Computed values

[GGA-PBEsol] Sc₃In₂AlN₆ (space group C2/m), -2.4% (001) biaxial strain, out-of-plane dimension fixed: CBM effective mass = 0.50 m0
[GGA-PBEsol] In3ScO6 (space group R32): CBM effective mass = 0.25 m0
[GGA-PBE] chalcopyrite LiInS2 (space group I-42d): CBM effective mass = 0.31 m0
[GGA-PBEsol] Al4Se3S, sheet (remark: doubtful): CBM effective mass = 0.50 m0
[GLLB-SC] CdHgSnSe₄ (space group I4̄): CBM effective mass = 0.09 m0
[GLLB-SC] SiC3 (space group Imm2), +3% uniaxial strain along [100], other dimensions held: CBM effective mass = 0.44 m0
[vdW-DF-cx] Mg2Zn3SeTe4 (space group R3m): CBM effective mass = 0.13 m0
[r²SCAN] SiPN₃ (space group Amm2): CBM effective mass = 0.53 m0
[WC] SiCO₄ (space group Cmmm): CBM effective mass = 0.48 m0
[GGA-PBEsol] wurtzite ZnS (space group P63mc), +0.75% biaxial strain in the (10-10) plane: CBM effective mass = 0.17 m0 [experimental value: unstrained ZnS (P63mc): electron mass 0.28 m_e (experimental value quoted from Madelung's 1992 compilation)]
[GGA-PBEsol] Na3VO4 (space group I-42m): CBM effective mass = 2.15 m0
[LDA] K₆Si₂O₇ (space group P2₁/c), uniaxially strained by +2.4% along [010]: CBM effective mass = 0.46 m0